Simulation summary

| compound | symmetry | theory | remark | computed energy band gap [eV] | observed |
|---|---|---|---|---|---|
| MgNb2O6 (magnesium niobate) | Pbcn | HSE06 | - | 5.20 | optical gap 4.2 eV (single crystal, 15 K, optical absorption edge) |
| Cu2ZnSiSe4 (copper zinc silicon selenide) | Pmn2_1 | HSE06 | - | 1.73 | band gap 2.2 eV (wurtz-stannite, indirect, E parallel to c, extrapolated to 0 K) |
| Ga2S3 (gallium(III) sulfide) | P-3m1 | HSE06+D3 | - | 0.89 | Ga2S3 (monoclinic, Cc): band gap 3.05 eV (single crystal, 300 K, thermoreflectance) |
| Hf3MoN6 | Cmc21 | r2SCAN | - | 1.84 | - |
| calcium gallium nitride Ca3GaN3 | P6_3/m | HSE06 | - | 1.86 | - |
| KAlTe2 | I4/mcm | r2SCAN | - | 2.16 | - |
| potassium holmium copper selenide KHo2CuSe4 | Cmcm | r2SCAN | 4f levels left out | 1.11 | - |
| NaBaTeF | P4/nmm | r2SCAN+rVV10 | - | 3.16 | - |